TPSSh gives a neutral Hf monovacancy (V$_\text{Hf}$) in Hf$_{2}$WIrO$_{8}$ [No. 65] (periodic cell with 24 atoms) (remark: doubtful) a calculated widest DOS gap near the Fermi level E$_{F}$ of 0.615 eV. RS-DDH gives a substitutional Hg impurity at the Tl site (Hg$_\text{Tl}$) in Tl$_{2}$AlF$_{5}$ [No. 63] (substituted fraction x = 1/8) (remark: doubtful) a calculated widest DOS gap near the Fermi level E$_{F}$ of 3.411 eV. DD-RSH-CAM predicts that InAl3P4 [Pm] has a calculated widest DOS gap near the Fermi level E$_{F}$ of 2.394 eV and a calculated electronic gap between occupied and empty levels of 2.394 eV. PBEsol+D3(BJ) predicts that matlockite-type BaFBr [P4/nmm] has a calculated widest DOS gap near the Fermi level E$_{F}$ of 4.763 eV and a calculated electronic gap between occupied and empty levels of 4.763 eV. Measurements on it find a band gap of 8.3 eV (excitation spectrum threshold). HSE predicts that a substitutional Ru impurity at the Hf site (Ru$_\text{Hf}$) in scheelite hafnium germanate (substituted fraction x = 1/4) (remark: doubtful) has a calculated widest DOS gap near the Fermi level E$_{F}$ of 2.223 eV. HISS gives a substitutional Bi impurity at the Ta site (Bi$_\text{Ta}$) in M'-type gadolinium tantalate (substituted fraction x = 1/4) a calculated widest DOS gap near the Fermi level E$_{F}$ of 4.946 eV, a calculated electronic gap between occupied and empty levels of 4.946 eV, a M$_{tot}$ per cell of 28 μ_B and a largest local spin magnetic moment μ$_{spin}$ of 6.938 μ_B. HSE predicts that La$_{2}$W$_{2}$O$_{9}$ [No. 2] has a calculated widest DOS gap near the Fermi level E$_{F}$ of 4.507 eV and a calculated electronic gap between occupied and empty levels of 4.507 eV. DD-r2SCANH gives a neutral O vacancy (site 2 of 4) in MgHfTi2O7 [C2] (33-atom cell) a calculated widest DOS gap near the Fermi level E$_{F}$ of 3.746 eV and a calculated electronic gap between occupied and empty levels of 2.882 eV. r2SCAN+D4 predicts that neutral interstitial F (F$_\text{i}$) in ordered In$_{0.5}$Ga$_{1.5}$Se$_{2}$Te [No. 8] (periodic cell with 30 atoms) has a calculated widest DOS gap near the Fermi level E$_{F}$ of 1.115 eV and a calculated electronic gap between occupied and empty levels of 0.000 eV. r²SCAN predicts that a neutral I vacancy in Y2CI2 [P-3m1] (45-atom cell) has a calculated widest DOS gap near the Fermi level E$_{F}$ of 0.913 eV and a calculated electronic gap between occupied and empty levels of 0.000 eV. DD-RSH-CAM gives LuF3 [Pm-3m] a calculated widest DOS gap near the Fermi level E$_{F}$ of 13.90 eV and a calculated electronic gap between occupied and empty levels of 13.90 eV. MN15 predicts that a substitutional vanadium impurity at the Pt site in pyrite platinum pernitride (substituted fraction x = 1/8) has a calculated widest DOS gap near the Fermi level E$_{F}$ of 1.980 eV, a calculated electronic gap between occupied and empty levels of 0.000 eV and a largest local spin magnetic moment μ$_{spin}$ of 1.832 μ_B. r2SCAN0 gives a substitutional Cd impurity at the Al site (Cd$_\text{Al}$) in CsAlSe$_{2}$ [No. 40] (substituted fraction x = 1/8) a calculated widest DOS gap near the Fermi level E$_{F}$ of 3.479 eV, a M$_{tot}$ per cell of 1 μ_B and a largest local spin magnetic moment μ$_{spin}$ of 0.162 μ_B. HSE predicts that MgZn5S5Te [P3m1] has a calculated widest DOS gap near the Fermi level E$_{F}$ of 1.242 eV and a calculated electronic gap between occupied and empty levels of 1.242 eV. HSE gives potassium niobate [No. 6] a calculated widest DOS gap near the Fermi level E$_{F}$ of 3.299 eV and a calculated electronic gap between occupied and empty levels of 3.299 eV. GGA-PBEsol gives a neutral Mn monovacancy (V$_\text{Mn}$) in Rb$_{2}$MnF$_{5}$ [No. 123] (periodic cell with 32 atoms) (remark: doubtful: the moment doesn't fit the electron count, so bands are partly filled on this k-mesh) a calculated widest DOS gap near the Fermi level E$_{F}$ of 1.073 eV and a calculated electronic gap between occupied and empty levels of 0.000 eV.